Experimentally, ZnS (P63mc) has a band gap of 3.91 eV (2H, 2 K, gap at Gamma). According to PBEsol0, wurtzite ZnS has a computed energy band gap of 3.78 eV.
According to r2SCAN+rVV10, the hafnium niobium oxide Hf3NbO8 (space group Pm-3m) has a ΔEf of -3.59 eV atom⁻¹.
According to PBE, a 2D sheet of lead selenide PbSe has a direction-averaged hole mass mh (harmonic mean) of 0.132 m0.
According to SCAN, the tin lanthanum niobium oxide Sn2LaNbO6 (space group C2/m) (remark: doubtful: it includes the strain energy of another functional's geometry) has a ΔEf of -2.40 eV atom⁻¹.
According to rVV10, HgNaB2C2 (space group P-3m1) (remark: without LO-TO splitting) has a highest phonon wavenumber at q = 0 (without LO–TO splitting) of 776 1/cm.
In the lab, TlI (Cmcm) shows a band gap of 2.8 eV. At the r2SCAN level, the thallium iodide TlI (space group F-43m) shows a computed energy band gap of 2.92 eV.
At the r2SCAN level, Al2PAs (space group P-4m2) shows an isotropic shear modulus μ (Hill approximation) of 48.23 GPa, an E_VRH of 121.2 GPa, a second-order elastic constant C11 of 157.1 GPa, a second-order elastic constant C12 of 31.55 GPa and a second-order elastic constant C13 of 61.09 GPa.
According to PBE, the indium niobium oxide InNbO4 (space group P2/c) ([001]–[010] shear strain: +5.4%) has a mean nearest-neighbor separation of 1.964 angstrom, a shortest O–neighbor distance in the first coordination shell of 1.893 angstrom and a longest center-to-vertex distance in the O coordination polyhedron of 2.226 angstrom.
At the PET-OMAD-S (machine-learned potential) level, intermetallic RuPt2Ni (space group P4/mmm) (under uniaxial strain of -2.4% in the [110] direction) shows a volume of 13.4 A^3/atom.
According to PBE, the tantalum ruthenium sulfide TaRuS4 (space group P2_1/c) (pressure: 5 GPa) has a density of states N(E) averaged over approximately EF ± 0.4 eV of 0.475 states/eV per atom.
According to PBEsol, InGa4AlN6 (space group Cm) has a volume of 11.8 A^3/atom.
According to PBE, Pb4SSeTe2 (space group P2/m) has a ΔEf of -0.47 eV atom⁻¹.
According to r2SCAN+SOC, TiWRu2 (space group P4/mmm) has a density of states N(E) averaged over approximately EF ± 0.2 eV of 0.661 states/eV per atom and a mean Fermi velocity ⟨vF⟩ of 4.670 10⁵ m/s.
When unstrained GaAs0.6P0.4 (alloy, F-43m) is measured, the band gap is 1.91 eV (300 K). At the HSE06@PBE level, Ga5P2As3 (space group Cm) (under uniaxial strain of +3% in the [100] direction) shows a computed energy band gap of 1.52 eV.
According to PBE, the magnesium zinc oxide MgZnO2 (space group P-4m2) has a cell length a of 3.282 angstrom, a cell parameter along the c axis of 4.548 angstrom, a mass density of 4.125 g/cm^3, a mean nearest-neighbor separation of 1.991 angstrom, a shortest Zn–neighbor distance in the first coordination shell of 2.007 angstrom and a longest center-to-vertex distance in the Zn coordination polyhedron of 2.007 angstrom.
According to PBEsol, MgMn4O8 (space group R-3m) (spins alternating (11-20) planes) has a volume of 10.8 A^3/atom.